Calculations on FeO (space group I4/mmm, no. 139) with HSE03 (remark: not the ground state) yield a theoretical band gap of 0.00 eV.
Calculations on CoPd4Ni2Fe (space group P4mm, no. 99) with DFT-PBEsol yield a mean atomic volume of 12.8 Å3/atom.
Calculations on AgPbSeF (space group P4/nmm, no. 129) (under biaxial strain of +2% in the (001) plane, other dimensions fixed) with DFT-HSE06 yield a mean nearest-neighbor separation of 2.690 Å, a minimum first-shell coordination distance d_min of F of 2.582 Å and a longest F–neighbour distance in the first coordination sphere of 2.582 Å.
Calculations on MgCdHg2Se4 (space group I-42m) (+1% biaxial strain in the (110) plane) with SG4 (remark: doubtful: the gap is so narrow that the bands may be crossed or inverted) yield a theoretical band gap of 0.13 eV.
Calculations on ordered Mn3Si1.5Ge0.5 (space group R3m, no. 160) with DFT-PBEsol yield an a-axis lattice constant of 4.912 Å, a unit-cell parameter c of 17.88 Å, a theoretical density of 6.488 g/cm³, a mean nearest-neighbor separation of 2.423 Å, a minimum first-shell coordination distance d_min of Si of 2.408 Å and a longest Si–neighbour distance in the first coordination sphere of 2.461 Å.
Calculations on NbIrSi (space group F-43m) (on the lattice of NbIrGe) with PET-OMat-S (machine-learned potential) yield a K0 of 188 GPa.
Calculations on Ru6HfGe4 (space group P-6m2, no. 187) with DFT-PBEsol yield a mean density of states in a window of roughly ±0.4 eV centred on EF of 0.916 states/eV per atom, a Voigt–Reuss–Hill shear modulus of 78.44 GPa, an E_Hill of 211.3 GPa, a C11 of 324.6 GPa, a C12 of 188.4 GPa and a C13 of 186.2 GPa.
With SevenNet-0+D3(BJ) (machine-learned potential), we obtain for Er2Zr2O7 (space group C2/m) a mean atomic volume of 16.1 Å3/atom.
Calculations on BaSiO3 (space group P212121, no. 19) (under 1.5 GPa) with DD-r2SCANH yield a theoretical band gap of 8.25 eV.
Calculations on Lu2FeIn (space group P4/mmm, no. 123) (constrained to the Sc2FeIn lattice) with PBEsol+SOC yield a mean density of states in a window of roughly ±0.2 eV centred on EF of 0.485 states/eV per atom.
With evGW@r2SCAN, we obtain for KrF3 (space group P21/c, no. 14) (under 1.5 GPa) a theoretical band gap of 7.84 eV.
Calculations on C4N5O3 (space group P-1, no. 2) (under 4.5 GPa) with DFT (LDA) yield a mean density of states in a window of roughly ±0.4 eV centred on EF of 0.192 states/eV per atom.
Calculations on EuPo (space group Fm-3m, no. 225) with DFT-PBEsol yield a theoretical density of 8.557 g/cm³, a mean nearest-neighbor separation of 3.272 Å, an a-axis lattice constant of 6.544 Å and an average nearest-neighbor distance at the 6-coordinate Eu site of 3.272 Å. Experimentally, it has a = 6.72 Å (NaCl type, 298 K).
Calculations on Sc4ZrFe5 (space group P4/mmm, no. 123) (under 4 GPa) with DFT-r2SCAN (remark: doubtful: the run may have ended in a false, metastable or unconverged electronic or spin state) yield a mean density of states in a window of roughly ±0.2 eV centred on EF of 0.755 states/eV per atom, a spin polarization near EF of -45.08 % and a maximum local spin moment of 2.373 μB.
Calculations on ZrGe (space group F-43m) with vdW-DF3-opt1 (remark: doubtful: it includes the strain energy of another functional's geometry) yield a formation energy of 0.23 eV per atom.
With DFT-HSE06, we obtain for LiZnIn2 (space group R-3m, no. 166) a mean atomic volume of 21.2 Å3/atom.
With EAM (force field), we obtain for Ag4Cu3Al (space group I4/mmm) a C44 of 57.15 GPa, an isotropic Poisson ratio (VRH) of 0.356, an isotropic aggregate VP of 4.382 km s⁻¹, a transverse sound velocity vt of the polycrystalline aggregate of 2.070 km s⁻¹ and a θD^el of 279.0 K.
Calculations on Kr (space group P63/mmc, no. 194) with rVV10 yield a theoretical direct gap Eg,dir of 6.751 eV. When Kr (solid, Fm-3m) is measured, the band gap is 11.6 eV (single crystal).
With DFT-PBEsol, we obtain for Nb3In (space group Pm-3n) (-0.75% uniaxial strain along [110]) a mean atomic volume of 18.2 Å3/atom. As measured, unstrained Nb3In (Pm-3n) has a volume of 18.64 Å³/atom (diffraction).
With PET-OMAD-S (machine-learned potential), we obtain for ZrPtAl (space group P-62m, no. 189) a K0 of 150 GPa.
With DFT-r2SCAN, we obtain for Nb3VAu2 (space group C2/m, no. 12) a theoretical density of 11.87 g/cm³, a mean nearest-neighbor separation of 2.743 Å, an a-axis lattice constant of 8.547 Å, a cell length b of 6.986 Å, a unit-cell parameter c of 7.099 Å and a β (conventional cell) of 107.1 deg.
With GFN1-xTB (tight binding), we obtain for Pb4SSeTe2 (space group P2/m) a configurational energy (Cmmm ordering taken as zero) of -99.72 meV per atom.
With DFT (LDA), we obtain for VNi2Si3 (space group I-42d) a magnetic moment of 0.00 μ_B/atom.
With DFT-r2SCAN, we obtain for TiNiCu4Al2 (space group Pmmm) a mean atomic volume of 12.7 Å3/atom.